Simulation summary

Formula & Symmetry & System & Method & Remark & Result & observed \\
\hline
ScInS3 & R-3 & - & r2SCAN+rVV10 & - & theoretical Kane parameter E$_p$ for the transition across the lowest direct bandgap 0.30 eV; theoretical blueshift of the optical absorption onset from the electronic band gap 0.29 eV & - \\
PbCuSr & P6$_3$/mmc & - & DFT-PBEsol & - & volume 26.6 Å^3/atom & - \\
Heusler SnAg$_2$Li & Fm-3m & - & DFT-r2SCAN & - & volume 18.1 Å^3/atom & volume 17.90 Å³/atom (293 K, diffraction) \\
CdBa$_2$Si$_2$ & Immm & - & r2SCAN+rVV10 & - & E$_{form}$ -0.32 eV atom⁻¹ & - \\
ULiNaO$_4$ & Pnma & - & DFT-r2SCAN & - & net spin moment 0.00 μB/atom & - \\
ScY$_3$CaSi$_3$ & P-31m & - & DFT-PBEsol & - & minimum plasma frequency over all directions 1.20 eV; maximum plasma frequency over all directions 1.29 eV; r.m.s. velocity on the Fermi surface 1.45 10⁵ m/s; ρλ product 48.9 10⁻¹⁶ Ω m²; resistivity–mean free path product along the most favorable axis 48.3 10⁻¹⁶ Ω m²; resistivity–mean free path product along the least favorable axis 50.0 10⁻¹⁶ Ω m² & - \\
ScRhB$_2$O$_6$ & R-3 & - & r2SCAN+rVV10 & - & theoretical energy band gap 2.06 eV & - \\
Cd$_3$TeO$_6$ & P2$_1$/c & - & r2SCAN+rVV10, averaged at 300 K & - & ⟨m$_h$*⟩ 2.95 m₀ & - \\
Nb$_2$O$_5$ & Cm & - & DFT-PBEsol & without LO-TO splitting & highest optical phonon frequency at Γ 992 1/cm & Nb2O5 (H, P2/m): highest zone-centre phonon 995 cm⁻¹ (298 K) \\
Bi$_2$Pd$_2$Cs & I4/mmm & - & r2SCAN+rVV10 & - & theoretical energy band gap 0.00 eV & - \\
sudovikovite (PtSe$_2$) & - & - & r2SCAN+D4 & - & crystallographic density D$_x$ 9.06 g/cm³; energy relative to the most stable decomposition products -108 meV/atom & density 9.53 g/cm³ \\
OsV$_3$Hf$_2$ & R-3m & - & DFT-r2SCAN & - & frequency of the lowest-lying optic mode at the zone centre 132 1/cm; highest zone-centre vibrational wavenumber excluding the longitudinal-optical (LO) shift 357 1/cm & - \\
LaSeF & P63/mmc & - & r2SCAN+rVV10 & - & pressure dependence of the mean index of refraction d⟨n⟩/dP 3.98 10⁻³ per GPa; highest photoelastic stress coefficient 6.95 per TPa; maximum acousto-optical figure of merit n⁶p²/(ρv³) for longitudinal sound waves 1.75 10⁻¹⁵ s³/kg; max. Brillouin FOM (n⁷p²/ρv) 85.0 10⁻⁹ m² s/kg & - \\
Na$_2$PoTe & Cmcm & - & r2SCAN+rVV10 & - & volume 33.5 Å^3/atom & - \\
LiZn2Sn2 & I-42d & - & a learned potential, on a structure that the potential relaxed and DFT didn't & - & V$_{MLIP}$ (MLIP-relaxed geometry, not DFT-relaxed) 22.13 Å^3/atom; MLIP formation energy (MLIP-relaxed structure, no DFT relaxation) 0.047 eV atom⁻¹; MLIP energy above competing phases (MLIP-relaxed structure, no DFT relaxation) 217 meV/atom & - \\
LiMg2Pt2 & Immm & - & DFT-PBEsol & - & crystallographic density D$_x$ 8.97 g/cm³; DOS(E$_F$) 0.27 per eV per atom & - \\
Sn$_2$OF$_2$ & C2/m & - & DFT-r2SCAN & - & E$_{form}$ -2.00 eV atom⁻¹ & - \\
Ca2AsI & R-3m & - & G0W0 with spin-orbit coupling & - & theoretical energy band gap 2.88 eV & - \\
AsPSe$_3$ & P3 & - & DFT-r2SCAN & - & volume 25.3 Å^3/atom & - \\
CuCaAs & P6$_3$/mmc & - & DFT-r2SCAN & - & volume 19.8 Å^3/atom & - \\
InBi$_2$PSe$_3$ & P3m1 & - & rev-vdW-DF2 & - & E$_{form}$ -0.28 eV atom⁻¹ & - \\
Cu$_4$TeS$_3$ & P-43m & - & r2SCAN+rVV10 & - & maximum plasma frequency over all directions 3.73 eV; plasma frequency anisotropy (ω$_p$,max − ω$_p$,min) 0.00 eV & - \\
PTeI & R3m & - & HSE06+D3, of the electrons alone, at long wavelengths & - & Δn 1.481; refractive index n 4.190 & - \\
NiNaGe & P4/nmm & wavelength: 633, thickness: 10 & r2SCAN, from the optical spectrum & - & free-carrier plasma energy 4.64 eV & - \\